ordered Mo0.5W0.5S2 (P-6m2) by optB88-vdW (remark: doubtful) => electron band mass 0.61 m0
Cu2ScAlO4 (C2/m), +1% uniaxial strain along [010] by PBE => theoretical minimum vertical band gap 2.057 eV
GaIn5N6 (P3m1) by r2SCAN (remark: doubtful: so small a gap may close between the k-points) => theoretical Eg 0.1 eV
SiSeBr2 (C2/m) by rVV10 => average Se-site bond length (first coordination sphere) 2.263 angstrom
La3TaO7 (Cmmm) by SevenNet-l3i5 (machine-learned potential) => average volume per atom 16 Å^3/atom
InGaPSb (P3m1), biaxially strained by -0.5% in the (0001) plane by PBEsol => average volume per atom 27 Å^3/atom
PtInAl (F-43m), biaxially strained by +3.6% in the (001) plane by PBE => average volume per atom 21 Å^3/atom
Mo7CrN8 (P3m1) by BLYP => ΔHf -0.6 eV per atom
LiPtIn2 (Fm-3m) by vdW-DF => elastic stiffness constant C44 37.84 GPa, Poisson's ratio (Voigt–Reuss–Hill average) 0.359, vL (polycrystal) 3.197 km/s, polycrystalline shear wave velocity 1.500 km/s, θD from the mean sound velocity 187.0 K
wurtzite GaN (P63mc), +1% biaxial strain in the (0001) plane by PBEsol (remark: without LO-TO splitting) => highest optical phonon frequency at Γ 669 cm⁻¹ [expt.: unstrained GaN (P63mc): highest zone-centre phonon = 692 cm⁻¹ (300 K, inelastic x-ray scattering)]
boron nitride (BN) (Fmm2), at 2 gigapascals by GFN1-xTB (tight binding) => lowest optical phonon frequency at Γ (imaginary shown as negative) 625.5 cm⁻¹
HfNbTi2Si4 (Pmmm), -0.8% biaxial strain in the (100) plane by PBEsol => lattice parameter a 3.654 angstrom, lattice parameter b 4.384 angstrom, lattice parameter c 7.527 angstrom, density 6.603 g cm⁻³, mean NN distance 2.610 angstrom, shortest Hf nearest-neighbour distance 2.673 angstrom